Computed values

Calculations on Li₂FeTe₂ in P4̄m2 (biaxially strained by -0.5% in the (001) plane) with GGA-PBE (remark: not the ground state) yield a lattice constant a of 4.388 Å, a lattice constant c of 6.690 Å, a density of 4.190 g/cm³, a mean distance to the nearest neighbour of 2.726 Å, a shortest distance from Li to its first shell of neighbours of 2.703 Å and a longest distance from Li to its first shell of neighbours of 2.816 Å.
With GGA-PBE, we obtain for ordered Ga₀.₄Al₀.₆As in R3m a volume of 24 Å³/atom.
With MACE-MPA-0 (machine-learned potential), we obtain for BaHfNi4Al6 in P6/mmm (-2% uniaxial strain along [1-100]) a volume of 16 Å³/atom.
Calculations on trirutile MgTa₂O₆ (-1.6% uniaxial deformation along [001]) with GGA-PBEsol yield a volume of 11 Å³/atom. When unstrained MgTa2O6 (P42/mnm) is measured, the volume is 11.38 Å³/atom (diffraction).